DFT results

CaTa4O11 (P6322) by r2SCAN+D3(BJ) -> theoretical largest energy gap near the Fermi level 4.111 eV, theoretical ε(lowest unoccupied) − ε(highest occupied) 4.111 eV; vs measured: band gap = 4.5 eV (optical transmission)
Sc3GaN4 (C2/m), neutral Ga vacancy, 32-atom cell by DFT (LDA) -> theoretical largest energy gap near the Fermi level 0.664 eV, theoretical ε(lowest unoccupied) − ε(highest occupied) 0.000 eV
Ga₃InSe₄Te₂ (Cm), S substituting for Te (next to 3 Ga), doped with 16.7% sulfur by DFT-HSE06 -> theoretical largest energy gap near the Fermi level 1.467 eV, theoretical ε(lowest unoccupied) − ε(highest occupied) 1.467 eV
Sn₂GeS₂Se₄ (P3m1), neutral H interstitial, 36-atom simulation cell by HSE06+D3(BJ) -> theoretical largest energy gap near the Fermi level 0.251 eV, theoretical ε(lowest unoccupied) − ε(highest occupied) 0.000 eV
Ge₂Si (Pmm2), neutral antisite Si on the Ge sublattice (site 8 of 8), 48-atom simulation cell by HSEsol+SOC -> theoretical largest energy gap near the Fermi level 0.745 eV, theoretical ε(lowest unoccupied) − ε(highest occupied) 0.745 eV
alpha-AlAgO₂, Ni substituting for Al, 1 of 7 replaced by DD-r2SCANH -> theoretical largest energy gap near the Fermi level 2.113 eV, theoretical ε(lowest unoccupied) − ε(highest occupied) 0.000 eV, M_tot per cell 1 μB, largest single-site spin moment (m_max) 1.342 μB; vs measured: undoped AlAgO2 (3-layer polytype, R-3m): band gap = 3.2 eV (powder, diffuse reflectance)
ZrTl₄S₄ (C2/m), Ca substituting for Tl (4-fold site), 1 of 12 replaced by DFT-r2SCAN -> theoretical largest energy gap near the Fermi level 1.479 eV, theoretical ε(lowest unoccupied) − ε(highest occupied) 0.000 eV
Mg6La3Zn3AsP8 (P-62m), middle pair by DFT-HSE06 -> theoretical largest energy gap near the Fermi level 1.140 eV, theoretical ε(lowest unoccupied) − ε(highest occupied) 1.140 eV, defect pairing energy (negative when pairing is favourable) -0.001 eV
orthorhombic CuGeO₃ (Pmma), Li substituting for Ge, 1 of 6 replaced by DFT-HSE06 (remark: not the ground state) -> theoretical largest energy gap near the Fermi level 1.682 eV, theoretical ε(lowest unoccupied) − ε(highest occupied) 0.892 eV, M_tot per cell 5 μB, largest single-site spin moment (m_max) 0.823 μB; vs measured: undoped CuGeO3 (Pmma): optical gap = 3.5 eV (roughly, at an unstated temperature, from the absorption edge)
geikielite (TiMgO₃) (R-3), Cd substituting for Ti, doped with 12.5% cadmium by PBEsol0 -> theoretical largest energy gap near the Fermi level 3.431 eV, theoretical ε(lowest unoccupied) − ε(highest occupied) 2.463 eV, M_tot per cell 2 μB, largest single-site spin moment (m_max) 0.432 μB; vs measured: undoped TiMgO3 (geikielite, R-3): band gap = 3.7 eV
LiYB4H16 (P-42m), neutral H vacancy (site 1 of 3), 44-atom cell by HSE06+D3(BJ) -> theoretical largest energy gap near the Fermi level 3.076 eV, theoretical ε(lowest unoccupied) − ε(highest occupied) 2.521 eV, M_tot per cell 1 μB, largest single-site spin moment (m_max) 0.307 μB
CaTi2O4-type Al₂MgO₄, Pt substituting for Mg, 1 of 6 replaced by B1WC -> theoretical largest energy gap near the Fermi level 3.589 eV, theoretical ε(lowest unoccupied) − ε(highest occupied) 3.589 eV
Sn₈Zr₄S₁₁ClSe₁₂ (P3m1) by r2SCAN+D3(BJ)-ATM (remark: doubtful) -> theoretical largest energy gap near the Fermi level 0.638 eV
Cu2CoGeS4 (I-42m) by HISS (remark: not the ground state) -> theoretical largest energy gap near the Fermi level 2.177 eV, theoretical ε(lowest unoccupied) − ε(highest occupied) 2.177 eV, largest single-site spin moment (m_max) 2.628 μB
6H-SiC (P6₃mc), Mo substituting for Si (site 1 of 3), doped with 4.17% molybdenum by DFT-PBEsol (remark: doubtful: the moment doesn't fit the electron count, so bands are partly filled on this k-mesh) -> theoretical largest energy gap near the Fermi level 0.946 eV, theoretical ε(lowest unoccupied) − ε(highest occupied) 0.000 eV; vs measured: undoped SiC (6H, P63mc): band gap = 3.0 eV (298 K)
Sr4Hf3ZrO12 (P-1) by DFT-HSE06 -> theoretical largest energy gap near the Fermi level 5.653 eV, theoretical ε(lowest unoccupied) − ε(highest occupied) 5.653 eV
AlTlLi₂Se₄ (I-4) by DFT-HSE06 -> theoretical largest energy gap near the Fermi level 2.414 eV, theoretical ε(lowest unoccupied) − ε(highest occupied) 2.414 eV
Cd₄STe₃ (Pmn2₁), Zn substituting for Cd (site 3 of 3), 1 of 16 replaced by DFT-PBEsol -> theoretical largest energy gap near the Fermi level 0.705 eV, theoretical ε(lowest unoccupied) − ε(highest occupied) 0.705 eV
Sn₃CdPb₂S₆ (P-1) by DFT-PBEsol -> theoretical largest energy gap near the Fermi level 0.283 eV, theoretical ε(lowest unoccupied) − ε(highest occupied) 0.283 eV
Y₂CaO₄ (Cmcm), Sr substituting for Y, 1 of 8 replaced by DFT-PBEsol -> theoretical largest energy gap near the Fermi level 3.124 eV, theoretical ε(lowest unoccupied) − ε(highest occupied) 0.000 eV
AlGa₂NP₂ (I-4m2), In substituting for Al, 1 of 5 replaced by DFT (LDA) -> theoretical largest energy gap near the Fermi level 0.532 eV, theoretical ε(lowest unoccupied) − ε(highest occupied) 0.532 eV
GaBaBO₃F₂ (P6₃/m), Zn substituting for Ga, 1 of 6 replaced by DFT-HSE06 -> theoretical largest energy gap near the Fermi level 6.241 eV, theoretical ε(lowest unoccupied) − ε(highest occupied) 0.000 eV, M_tot per cell 1 μB, largest single-site spin moment (m_max) 0.198 μB
Sb6S2Se4Te3 (P1) by TASK -> theoretical largest energy gap near the Fermi level 0.736 eV, theoretical ε(lowest unoccupied) − ε(highest occupied) 0.736 eV
Al₂BP₃ (Cm), Sn substituting for Al (site 1 of 4), 1 of 24 replaced by HLE17 -> theoretical largest energy gap near the Fermi level 1.897 eV, theoretical ε(lowest unoccupied) − ε(highest occupied) 0.000 eV